First-principles data

We ran r²SCAN on BrLuPSn (R3m) (-1.5% axial strain in the [0001] direction) and found that its electronic DOS in a window of about ±0.2 eV centered on the Fermi energy is 0.535 states/eV per atom and its mean Fermi velocity ⟨v_F⟩ is 2.616 10⁵ m/s.

When Br₂SiTe (C2/m) is calculated with r²SCAN (remark: doubtful: it includes the strain energy of another functional's geometry), the heat of formation is -0.12 eV/atom.

When a sheet of TiSSe (on the lattice of SnSSe) is calculated with HSE06, the theoretical minimum direct band gap is 1.141 eV.

We ran PBE on CaOsSe₃ (I4/mcm) and found that its mass per unit volume is 6.790 g cm⁻³, its average nearest-neighbour interatomic distance is 2.651 Å, its a is 6.336 Å, its length of lattice vector c is 11.39 Å and its mean bond length between the Se site and its 2 nearest neighbours is 2.566 Å.

We ran PBE+D3(BJ) on NaAlNBr (R3m) and found that its volume is 22.7 Å^3/atom.

We ran LDA on a freestanding sheet of CdMoO₆S and found that its CBM depth below vacuum is 6.16 eV.

When Pd4Co2Si3 (Amm2) (spins alternating (010) planes) is calculated with PW91, the magnetic moment is 0.00 μB/atom.

When Nb₂Ru₉Ta (Cmmm) (biaxially strained by +1.6% in the (100) plane, cell otherwise fixed) is calculated with PBEsol, the electronic DOS in a window of about ±0.4 eV centered on the Fermi energy is 1.167 states/eV per atom, the strain-induced change in total energy is 14.76 meV per atom and the half-trace of the in-plane stress tensor (compression negative) is 10.44 GPa.

We ran Buckingham (force field) on titanium(IV) oxide(B) (+1.2% axial strain in the [001] direction) and found that its strain-induced change in total energy is 0.822 meV per atom and its axial stress under uniaxial loading (tensile positive) is 1.922 GPa.

When Cd₇S₆Se (R3m) (ε_biax = -1% in the (0001) plane) is calculated with PW91, the theoretical energy gap is 0.73 eV.

When BN₂Sb (R3m) (ε_biax = -2.4% in the (0001) plane) is calculated with r²SCAN, the electronic DOS in a window of about ±0.2 eV centered on the Fermi energy is 0.199 states/eV per atom, the mean Fermi velocity ⟨v_F⟩ is 5.399 10⁵ m/s, the strain-induced change in total energy is 21.39 meV per atom and the half-trace of the in-plane stress tensor (compression negative) is -14.29 GPa.

When HfN (P63/mmc) is calculated with PBE (remark: without LO-TO splitting), the maximum zone-center phonon frequency (no LO-TO splitting) is 644 cm⁻¹.

When CsLuO₈S₂ (C2/m) (ε_biax = +1.5% in the (100) plane) is calculated with PBE, the electron band mass is 0.54 mₑ.

We ran r²SCAN on InLaPd₂ (P6₃/mmc) (pressurized to 2 GPa) and found that its volume is 21.7 Å^3/atom. When InLaPd2 (P63/mmc) at ambient pressure is measured, the volume is 21.84 Å³/atom (293 K, diffraction).

When CaCH2O3Cl (C2/m) is calculated with PET-MAD-S 1.6 (machine-learned potential), the volume is 11.8 Å^3/atom. Experimentally, it has a volume of 11.88 Å³/atom (diffraction).

We ran GFN1-xTB (tight binding) on hcp palladium (remark: without LO-TO splitting) and found that its maximum zone-center phonon frequency (no LO-TO splitting) is 182 cm⁻¹.